Simulation summary

- Zn$_2$CuBa (Cmcm, no. 63), -0.75% uniaxial strain parallel to [100]: DFT-r2SCAN lattice constant a 4.089 Å, lattice constant b 11.78 Å, lattice constant c 7.530 Å, density 6.075 g/cm³, mean distance to the nearest neighbour 2.678 Å, shortest distance from Zn to its first shell of neighbours 2.515 Å
- SnV$_2$ZrSe$_8$ (P$\bar{3}$m1, no. 164), NSP calculation: rev-vdW-DF2 lattice constant a 3.596 Å, lattice constant c 24.09 Å, density 5.806 g/cm³, mean distance to the nearest neighbour 2.608 Å
- ε-Ag3Sn (Pmmn): DFT-r2SCAN lattice constant a 4.819 Å, lattice constant b 6.045 Å, lattice constant c 5.170 Å, density 9.754 g/cm³, mean distance to the nearest neighbour 2.952 Å, shortest distance from Ag to its first shell of neighbours 2.947 Å [expt.: a = 2.99, c = 4.81 Å (on the paper's own axes), density 9.93 g/cm³ (Cu3Ti type (oP8))]
- C$_{18}$H$_{16}$N$_4$O$_2$ (P$\bar{1}$, no. 2), at a pressure of 4 GPa: r2SCAN+D3(BJ) lattice constant a 4.988 Å, lattice constant b 6.616 Å, lattice constant c 9.694 Å, density 1.766 g/cm³, mean distance to the nearest neighbour 1.152 Å, shortest distance from H to its first shell of neighbours 1.076 Å [expt.: C18H16N4O2 (P-1): a = 5.416, b = 7.29, c = 10.426 Å (single crystal, 293 K, single-crystal X-ray diffraction, on the paper's own axes)]
- CsInI3 (R-3), +0.75% biaxial strain in the (0001) plane: DFT-PBEsol lattice constant a 8.586 Å, lattice constant c 20.59 Å, density 4.762 g/cm³, mean distance to the nearest neighbour 3.219 Å, shortest distance from Cs to its first shell of neighbours 4.069 Å, longest distance from Cs to its first shell of neighbours 4.517 Å
- GeSb$_4$STe$_6$ (P$\bar{3}$m1, no. 164): r2SCAN+rVV10 lattice constant a 4.221 Å, lattice constant c 23.73 Å, density 6.156 g/cm³, mean distance to the nearest neighbour 2.967 Å
- ZnMn$_2$C (R$\bar{3}$m, no. 166): DFT-r2SCAN lattice constant a 2.860 Å, lattice constant c 19.20 Å, density 6.857 g/cm³, mean distance to the nearest neighbour 2.153 Å
- Ga$_4$InCu$_2$ (C2/m, no. 12), -3% (100) biaxial strain: DFT-r2SCAN lattice constant a 8.498 Å, lattice constant b 4.953 Å, lattice constant c 5.941 Å, density 7.401 g/cm³, mean distance to the nearest neighbour 2.521 Å, shortest distance from Ga to its first shell of neighbours 2.465 Å
- InPd$_5$Zr$_4$ (P4/mmm, no. 123): DFT-r2SCAN lattice constant a 3.356 Å, lattice constant c 16.44 Å, density 9.076 g/cm³, mean distance to the nearest neighbour 2.860 Å, shortest distance from Zr to its first shell of neighbours 2.816 Å, longest distance from Zr to its first shell of neighbours 3.356 Å
- Ca2Ti2As2OCl2 (I4/mmm), +1.5% biaxial strain in the (001) plane: DFT-PBEsol lattice constant a 4.189 Å, lattice constant c 19.41 Å, density 4.024 g/cm³, mean distance to the nearest neighbour 2.511 Å, shortest distance from As to its first shell of neighbours 2.720 Å, longest distance from As to its first shell of neighbours 2.720 Å
- Pd3Pt2Ni3 (R3m), spins ferromagnetic: DFT-PBEsol lattice constant a 2.688 Å, lattice constant c 51.11 Å, density 13.79 g/cm³, mean distance to the nearest neighbour 2.595 Å
- C$_{15}$H$_7$Cl$_2$N$_4$O$_2$ (P2$_1$/c, no. 14), at a pressure of 2 GPa: r2SCAN+D3(BJ) lattice constant a 6.349 Å, lattice constant b 9.896 Å, lattice constant c 20.25 Å, density 1.850 g/cm³, mean distance to the nearest neighbour 1.216 Å, shortest distance from O to its first shell of neighbours 1.233 Å [expt.: C15H7Cl2N4O2 (P21/c): a = 6.872 Å (single crystal, 293 K, single-crystal X-ray diffraction, on the paper's own axes)]
- AlIn$_4$PAs$_4$ (Cm, no. 8), +1% (001) biaxial strain: DFT-r2SCAN lattice constant a 14.16 Å, lattice constant b 4.261 Å, lattice constant c 10.35 Å, density 5.035 g/cm³, mean distance to the nearest neighbour 2.557 Å, shortest distance from P to its first shell of neighbours 2.460 Å
- Mn2Cl2BrI (R3m), +1% uniaxial strain along [0001]: r2SCAN+rVV10 lattice constant a 3.845 Å, lattice constant c 37.18 Å, density 4.057 g/cm³, mean distance to the nearest neighbour 2.639 Å, shortest distance from I to its first shell of neighbours 2.852 Å, longest distance from I to its first shell of neighbours 2.852 Å
- C$_2$CuN$_2$Se$_2$ (C2/m, no. 12), at a pressure of 2 GPa: r2SCAN+D3(BJ) lattice constant a 11.51 Å, lattice constant b 3.469 Å, lattice constant c 5.738 Å, density 3.974 g/cm³, mean distance to the nearest neighbour 1.531 Å, shortest distance from N to its first shell of neighbours 1.161 Å
- Ga$_4$MgSr (P6/mmm, no. 191): DFT-r2SCAN lattice constant a 4.527 Å, lattice constant c 7.215 Å, density 5.067 g/cm³, mean distance to the nearest neighbour 2.806 Å
- Ge3Si6C (R3m): DFT-r2SCAN lattice constant a 3.761 Å, lattice constant c 46.23 Å, density 3.506 g/cm³, mean distance to the nearest neighbour 2.241 Å, shortest distance from Si to its first shell of neighbours 1.911 Å, longest distance from Si to its first shell of neighbours 2.387 Å
- AgPt$_2$PdO$_6$ (Cmmm, no. 65): DFT-r2SCAN lattice constant a 7.229 Å, lattice constant b 10.34 Å, lattice constant c 3.135 Å, density 9.925 g/cm³, mean distance to the nearest neighbour 2.034 Å, shortest distance from Ag to its first shell of neighbours 2.301 Å
- Ta5Mo (Cmmm), at 8 GPa: DFT-r2SCAN lattice constant a 4.594 Å, lattice constant b 13.80 Å, lattice constant c 3.226 Å, density 16.25 g/cm³, mean distance to the nearest neighbour 2.773 Å, shortest distance from Mo to its first shell of neighbours 2.737 Å
- TiVO4 (I-4m2): DFT-r2SCAN lattice constant a 3.753 Å, lattice constant c 9.448 Å, density 4.062 g/cm³, mean distance to the nearest neighbour 1.917 Å
- SrSbS$_4$ (P$\bar{1}$, no. 2): DFT-r2SCAN lattice constant a 5.563 Å, lattice constant b 6.984 Å, lattice constant c 8.451 Å, density 3.602 g/cm³, mean distance to the nearest neighbour 2.427 Å, shortest distance from S to its first shell of neighbours 2.075 Å
- VAu2 (Cmcm), +1.2% biaxial strain in the (010) plane: DFT-PBEsol lattice constant a 8.518 Å, lattice constant b 4.743 Å, lattice constant c 4.836 Å, density 15.13 g/cm³, mean distance to the nearest neighbour 2.744 Å, shortest distance from Au to its first shell of neighbours 2.744 Å [expt.: VAu2 (Cmcm): a = 8.482, b = 4.81, c = 4.684 Å (diffraction, on the paper's own axes)]
- HfZr4CN4 (R3m), +1% uniaxial strain along [1-100]: DFT-r2SCAN lattice constant a 3.277 Å, lattice constant c 39.71 Å, density 8.300 g/cm³, mean distance to the nearest neighbour 2.277 Å, shortest distance from Zr to its first shell of neighbours 2.278 Å, longest distance from Zr to its first shell of neighbours 2.389 Å
- Sn$_4$AuNi$_2$ (R$\bar{3}$m, no. 166): DFT-r2SCAN lattice constant a 4.240 Å, lattice constant c 26.62 Å, density 9.485 g/cm³, mean distance to the nearest neighbour 2.640 Å, shortest distance from Ni to its first shell of neighbours 2.604 Å, longest distance from Ni to its first shell of neighbours 2.707 Å [expt.: a = 4.226 Å (diffraction)]